DFT results

compound	symmetry	case	theory	remark	result	experimental value
H2AlBr5	P1, #1	-	r2SCAN+D3(BJ)	without LO-TO splitting	highest-frequency Γ mode without LO–TO splitting 2415 1/cm	-
Li2CuVS3Se	Cm	-	HSE06	-	volume 24.7 Å^3/atom	-
ScBiO2I2	P4mm, #99	-	HSE06+D3(BJ)	-	elastic stiffness coefficient c33 43.85 GPa; elastic stiffness coefficient c44 11.01 GPa; ν (Hill average) 0.269	-
Y3Sc2Ga2N7	I4/mmm	-	HSE12s	-	volume 12.3 Å^3/atom	-
Al3In5	Amm2, #38	-	mBEEF	doubtful: the cell and its end members may not have kept one structure	mixing enthalpy (reference states: Al and In, both in space group P63/mmc) 135.3 meV atom⁻¹	-
Cs2SnSb2	Ibam, #72	-	r²SCAN	-	volume 48.1 Å^3/atom	-
TaTiB4	P6/mmm, #191	-	HSE06	-	calculated band-gap energy 0.00 eV	-
Ba2IrO4	I4/mmm, #139	-	LAK	-	density of electronic states g(E) within roughly 0.2 eV on either side of the Fermi level 0.504 states/eV per atom	-
beta-GaS	P63/mmc	+2.25% uniaxial strain along [0001]	HSE06+BSE	-	refractive index n at 589 nm with electron-hole interaction 2.731	unstrained GaS (P63/mmc): refractive index 2.715 (at 633 nm)
Cs3RbTeHI	I4mm	-	HSE06	-	calculated band-gap energy 2.80 eV	-
Ti2NP	R3m, #160	-	HSE06	-	volume 11.9 Å^3/atom	-
Mg3Cu2In	P4/mmm, #123	same cell size and shape as Mg3Au2In	PBEsol	without LO-TO splitting	highest-frequency Γ mode without LO–TO splitting 267 1/cm	-
scandium tantalate (ScTaO4)	I41/amd, #141	-	HSE06	-	calculated band-gap energy 5.62 eV	-
Ir3In2Al	P4/mmm	+3.6% biaxial strain in the (001) plane, other dimensions held	r²SCAN	-	density of electronic states g(E) within roughly 0.2 eV on either side of the Fermi level 0.332 states/eV per atom; strain energy 53.17 meV atom⁻¹; mean biaxial stress (tension positive) 13.88 GPa	-
W3Mo	Cmmm, #65	same cell size and shape as W3Cr	SevenNet-l3i5 (machine-learned potential)	-	min. optical phonon freq. at Γ (imag. as negative) 53.68 1/cm	-
β-molybdenum digermanide	-	+0.8% uniaxial deformation along [001]	SevenNet-0 (machine-learned potential)	-	volume 15.5 Å^3/atom	unstrained MoGe2 (Pnma): volume 15.65 Å³/atom (diffraction)
Mg2GeSiP4	I-4, #82	-	PBEsol+U	-	hole effective mass (harmonic mean over directions) 0.335 m_e	-
Pd5In	P-6m2, #187	same cell size and shape as Ag5In	PBEsol	-	c-axis resistivity–mean free path product 15.55 10⁻¹⁶ Ω m²	-
TaNbMo8	Cmmm, #65	-	HSE12s	-	volume 15.8 Å^3/atom	-
AuSn	R-3m, #166	-	WC	doubtful: it includes the strain energy of another functional's geometry	energy difference ΔE with respect to the P63/mmc phase 54.74 meV atom⁻¹	-
RbK3Po2	P-4m2, #115	-	PBEsol	-	calculated band-gap energy 1.54 eV	-
LiYOSe	R3m, #160	-	r2SCAN+D3(BJ)	-	CBM effective mass 0.52 m_e	-
CdWN2	P63/mmc, #194	-	RPA@r2SCAN	-	E_f -0.09 eV per atom	-
Rb2CrCl4	I4/mmm	-	HSE06	-	min. optical phonon freq. at Γ (imag. as negative) 48.57 1/cm	-
B2AsN	P-4m2	at 4 GPa	PBEsol	-	min. optical phonon freq. at Γ (imag. as negative) 306.6 1/cm	-
yttrium niobate (YNbO4)	P2/c, #13	-	PET-OMat-S (machine-learned potential)	-	bulk modulus 142 GPa	-
SrZrO2Te	P4mm, #99	-	PBEsol	-	elastic stiffness coefficient c33 95.92 GPa; elastic stiffness coefficient c44 18.00 GPa; ν (Hill average) 0.333; longitudinal sound velocity vl (polycrystalline) 4.973 km s⁻¹; isotropic aggregate VS 2.488 km s⁻¹; elastic Debye temperature θD 301.1 K	-
BaMgZnGa2	I-4m2, #119	+2% uniaxial deformation along [110]	r2SCAN+D3(BJ)	-	volume 23.4 Å^3/atom	-
PtNO2F6	Cmmm	at 3 GPa	HSE06+D3(BJ)	doubtful	calculated band-gap energy 1.38 eV	-
RbLuO2	P63/mmc, #194	-	LDA	-	average high-frequency dielectric constant 3.908; isotropically averaged refractive index n(λ → ∞) 1.977; ne − no -0.101	-
CoAl5	P4/mmm, #123	-	PBEsol	-	elastic stiffness coefficient c33 166.6 GPa; elastic stiffness coefficient c44 34.87 GPa; Drude ħω_p (rms average over x, y and z) 6.535 eV; intraband plasma frequency ωp (E ∥ ab) 7.014 eV; Drude plasma energy ħω_p along the c axis 5.454 eV; product of resistivity and electron mean free path, averaged over directions 9.658 10⁻¹⁶ Ω m²	-
chalcopyrite copper indium diselenide	I-42d, #122	-	LDA	-	volume 23.6 Å^3/atom	volume 24.26 Å³/atom (diffraction)